Computed values

ThRu2Ge2 [I4/mmm] by DFT (r2SCAN) => lattice constant a 4.287 angstrom, c 9.920 angstrom, D_calc 10.56 g/cc, average nearest-neighbor distance ⟨dNN⟩ 2.611 angstrom, smallest first-neighbour distance of germanium 2.444 angstrom, maximum distance from Ge to its first-shell neighbors 2.611 angstrom
GdCo2Si2 [I4/mmm, tetragonal], uniaxial strain ∥ [001]: -1.2% by DFT (PBE) => lattice constant a 3.909 angstrom, c 9.692 angstrom, D_calc 7.431 g/cc, average nearest-neighbor distance ⟨dNN⟩ 2.429 angstrom, smallest first-neighbour distance of gadolinium 3.035 angstrom, maximum distance from Gd to its first-shell neighbors 3.113 angstrom; vs experimental value: unstrained GdCo2Si2 (tetragonal ThCr2Si2 type, I4/mmm): a = 3.911, c = 9.803 Å (powder X-ray diffraction)
GeCrTe3, 2D sheet by DFT (PBEsol) => lattice constant a 6.788 angstrom, average nearest-neighbor distance ⟨dNN⟩ 2.584 angstrom, thickness t measured between outermost atomic centres 3.401 angstrom, smallest first-neighbour distance of chromium 2.728 angstrom, maximum distance from Cr to its first-shell neighbors 2.728 angstrom
PtPdGeSi [P21/m, monoclinic] by DFT (PBE) => lattice constant a 5.743 angstrom, cell length b 3.613 angstrom, c 6.173 angstrom, D_calc 10.43 g/cc, average nearest-neighbor distance ⟨dNN⟩ 2.468 angstrom, ∠(a, c) of the conventional cell 90.34 deg
ScSb3Se4Te2 [R3m] by PBE+D3(BJ) => lattice constant a 4.045 angstrom, c 57.63 angstrom, D_calc 5.986 g/cc, average nearest-neighbor distance ⟨dNN⟩ 2.853 angstrom, smallest first-neighbour distance of antimony 2.786 angstrom, maximum distance from Sb to its first-shell neighbors 3.046 angstrom
InGa3Te4 [P3m1, trigonal] by PBE+D3(BJ) => lattice constant a 4.133 angstrom, c 16.78 angstrom, D_calc 5.580 g/cc, average nearest-neighbor distance ⟨dNN⟩ 2.627 angstrom, smallest first-neighbour distance of indium 2.608 angstrom, maximum distance from In to its first-shell neighbors 2.812 angstrom
HfMn3Fe3Ge6 [P2, monoclinic], uniaxial strain ∥ [100]: +1% by DFT (PBEsol) => lattice constant a 5.017 angstrom, cell length b 7.964 angstrom, c 4.988 angstrom, D_calc 9.093 g/cc, average nearest-neighbor distance ⟨dNN⟩ 2.487 angstrom, smallest first-neighbour distance of germanium 2.449 angstrom
rock salt vanadium nitride by DFT (r2SCAN) => lattice constant a 4.106 angstrom, D_calc 6.232 g/cc, average nearest-neighbor distance ⟨dNN⟩ 2.053 angstrom; vs experimental value: a = 4.139 Å (face centred cubic), density 6.13 g/cm³ (298 K)